At the HSE06@PBE level, CdZnSeTe in R3m (-0.8% biaxial strain in the (0001) plane) shows a calculated band gap of 1.38 eV.
Experimentally, MoSSe (Janus 1H monolayer, P3m1) has an optical gap of 1.75 eV (monolayer, 77 K, photoluminescence). According to optB88-vdW, 3R-MoSSe in R3m, no. 160 (at 4 GPa) has a calculated band gap of 0.44 eV.
According to DFT (LDA), sulvanite-type copper niobium sulfide in P-43m, no. 215 has a calculated band gap of 1.61 eV.
At the GW (G₀W₀@PBE) level, TiSiC2 in P63mc shows a calculated band gap of 1.66 eV.
At the DFT-PBEsol level, a two-dimensional (2D) nanosheet of antimony tritelluride shows a calculated band gap of 0.66 eV.
According to r2SCAN+rVV10, ordered Hf0.5Zr0.5N in P-6m2, no. 187 has a calculated band gap of 0.00 eV.
Experimentally, HfO2 (phase not stated) has a band gap of 5.78 eV. At the GW (G₀W₀@PBE) level, cubic hafnium dioxide shows a calculated band gap of 5.22 eV.
At the GW (G₀W₀@PBE) level, ordered AlSe0.5S0.5 in P-6m2, no. 187 (-1.2% biaxial strain in the (0001) plane) shows a calculated band gap of 2.27 eV.
Experimentally, AlN (P63mc) has a band gap of 6.0 eV (hexagonal). According to MS2, wurtzite aluminum nitride has a calculated band gap of 4.65 eV.
At the DFT-PBEsol level, SnGe3 in P-3m1 (-0.8% biaxial strain in the (0001) plane) shows a calculated band gap of 0.00 eV.
According to DFT-PBE, PbGeSSe in Pmn21, no. 31 (+4.5% shear strain between [001] and [100]) has a calculated band gap of 0.46 eV.
According to GW (G₀W₀@PBE), Ga3AlP3As in Cm, no. 8 has a calculated band gap of 2.00 eV.
According to HSE06@PBE, PbSiC2 in P3m1, no. 156 has a calculated band gap of 1.03 eV.
According to optB88-vdW, TiMoS4 in P-6m2 (at 6 GPa) has a calculated band gap of 0.00 eV.
At the DFT-PBE level, TiWO5 in Pm (-2.4% uniaxial strain along [001]) shows a calculated band gap of 1.26 eV.
According to HSE06@PBE, Cd4SeTe3 in Cm (+1.2% biaxial strain in the (100) plane) has a calculated band gap of 1.14 eV.
Experiment gives unstrained TlCl (cubic, Pm-3m) a band gap of 3.2 eV. At the HSE06@PBE level, TlCl in Fm-3m (+2.25% uniaxial strain along [001]) shows a calculated band gap of 3.33 eV.
At the HSE06@PBE level, K3BiSbCl9 in P3m1, no. 156 shows a calculated band gap of 3.41 eV.
According to DFT-PBEsol, Mn3Co2Ni7 in P2/m, no. 10 (+1.6% biaxial strain in the (001) plane, other dimensions held) has a calculated band gap of 0.00 eV.
At the GW (G₀W₀@PBEsol) level, GeHfO4 in Cmmm, no. 65 shows a calculated band gap of 3.20 eV.
At the DFT-PBEsol level, PbSbAsO6 in P312, no. 149 (-2.4% biaxial strain in the (0001) plane) shows a calculated band gap of 2.32 eV.
According to hybrid DFT (HSE06), Hg3S2Se in Cm has a calculated band gap of 0.17 eV.
At the HSE06@PBE level, B2NP in Amm2 shows a calculated band gap of 1.83 eV.
As measured, Pb0.5Sr0.5TiO3 (alloy) has an optical gap of 3.55 eV (film). At the HSE03 level, SrPbTi2O6 in P4/mmm, no. 123 (-2% biaxial strain in the (001) plane) shows a calculated band gap of 2.84 eV.